According to DFT-HSE06, a palladium substitutional on scandium in thortveitite-type Sc₂Si₂O₇ (dopant: Pd, 25%) has a calculated width of the largest electronic gap close to E_F of 2.399 eV, a calculated electronic gap between occupied and empty levels of 1.983 eV, a total spin moment per cell of 1 Bohr magnetons and a highest spin magnetic moment among all atomic sites of 0.657 Bohr magnetons.

According to DFT-HSE06, an iodine substitutional on sulfur (site 1 of 3) in wurtz-stannite AgCd₂GaS₄ (substitution level 1/16) has a calculated width of the largest electronic gap close to E_F of 2.040 eV and a calculated electronic gap between occupied and empty levels of 0.000 eV. When undoped AgCd2GaS4 (Pmn21) is measured, the band gap is 2.15 eV (300 K).

At the SG4 level, MgZn₂S₂Se (#8) shows a calculated width of the largest electronic gap close to E_F of 2.072 eV and a calculated electronic gap between occupied and empty levels of 2.072 eV.

According to DD-RSH-CAM, Sn substituting for Pb in MgPbF6 (R-3) (1 in 4) has a calculated width of the largest electronic gap close to E_F of 9.530 eV and a calculated electronic gap between occupied and empty levels of 9.530 eV.

At the HSE06+D3(BJ) level, the neutral gold vacancy (site 2 of 2) in AuI (#12) (32-atom simulation cell) shows a calculated width of the largest electronic gap close to E_F of 1.945 eV and a calculated electronic gap between occupied and empty levels of 0.000 eV.

At the ωB97X level, neutral antisite indium on the gallium sublattice in MgInGaO₄ (#74) (28-atom simulation cell) shows a calculated width of the largest electronic gap close to E_F of 8.558 eV and a calculated electronic gap between occupied and empty levels of 8.558 eV.

At the GFN1-xTB (tight binding) level, a tin substitutional on zirconium in a sheet of ZrPtSSe₃ (substitution level 1/6) shows a calculated width of the largest electronic gap close to E_F of 0.429 eV and a calculated electronic gap between occupied and empty levels of 0.429 eV.

At the r²SCAN+D4+SOC level, Ga3P2As (Pm) shows a calculated width of the largest electronic gap close to E_F of 1.640 eV and a calculated electronic gap between occupied and empty levels of 1.640 eV.